TiWCP (R3m, rhombohedral), (112̄0) facet, 9.4 Å film by rVV10 (remark: doubtful: it includes the strain energy of another functional's geometry) → surface energy σ 2.14 J/m2
WSSe (R3m, rhombohedral), isolated sheet, 2 layers by hybrid DFT (HSE06) → theoretical bandgap energy 1.53 eV [measured: WSSe (R3m): optical gap = 1.77 eV (film, 1 layer, 295 K, micro-photoluminescence peak)]
MgCdSSe (P3m1, trigonal), (112̄0) facet, 6.2 Å film by DFT (r2SCAN) → conduction band minimum below the vacuum level 3.45 eV
In₂SbAs (P4̄m2, tetragonal), neutral copper interstitial defect, 32-atom cell by DFT-PBEsol → greatest distance moved by any host atom 0.108 angstrom
cristobalite-like germanium(IV) selenide (I4̄2d, tetragonal), (110) facet, 6.1 Å film by DFT-PBEsol → ionization potential (IP) 5.72 eV
fergusonite yttrium orthoniobate (C2/c, monoclinic), (110) facet, 9.6 Å film by DFT-PBE → ionization potential (IP) 5.43 eV
LiAg₂Cd, (110) surface slab, about 9 Å thick by DFT-PBEsol → workfunction 3.82 eV
HfVSe₄ (P2/m, monoclinic), isolated sheet, 1 layer by DFT-PBEsol (remark: doubtful: it includes the strain energy of another functional's geometry) → formation energy per atom -0.96 eV/atom
PtPdSi (C2/m) by SevenNet-l3i5 (machine-learned potential) (remark: doubtful) → bulk modulus K 190 GPa
SnSe2 (Fd-3m), (001) surface, 8.3 Å film by DFT-PBE → theoretical lowest direct bandgap 0.362 eV [measured: bulk SnSe2 (CdI2 type, P-3m1): smallest direct gap = 1.62 eV (single crystal, 300 K, forbidden direct transitions, optical absorption edge)]
α-germanium monoselenide, isolated sheet, 2 layers by optB88-vdW → ionization potential (IP) 5.04 eV [measured: GeSe (orthorhombic (GeS-type, Pnma)): ionisation energy = 5.47 eV (photoemission)]
CoNiB₂ (Amm2, orthorhombic) by DFT-PBE → transverse sound velocity vt of the polycrystalline aggregate 4.232 km/s, Debye temperature from elastic constants 705.2 K
HfO2 (P21212), (010) surface, 7.7 Å film by DFT (LDA) → conduction band minimum below the vacuum level 2.07 eV [measured: HfO2 (phase not stated): electron affinity = 2.7 eV]
Sb₄Se₃Te₃ (Cm, monoclinic), isolated sheet, 2 layers by HSE06@PBE → theoretical lowest direct bandgap 0.599 eV
RuWO₅ (Amm2, orthorhombic), fluorine incorporated on the oxygen sublattice (next to 2 Ru and 1 W), 20% F by DFT-PBEsol → lattice parameter a 3.708 angstrom, b 4.041 angstrom, unit cell dimension c 12.36 angstrom, doped-site bond distance d_avg, averaged over the 3 nearest neighbours 2.097 angstrom, volumetric strain based on volume per atom 3.396 %
Sn₃GeSe₈ (P3̄m1, trigonal), vanadium incorporated on the tin sublattice (site 1 of 2), 1 in 9 by PBE+D3(BJ) (remark: doubtful: the moment doesn't fit the electron count, so bands are partly filled on this k-mesh) → theoretical E_LUMO − E_HOMO 0.000 eV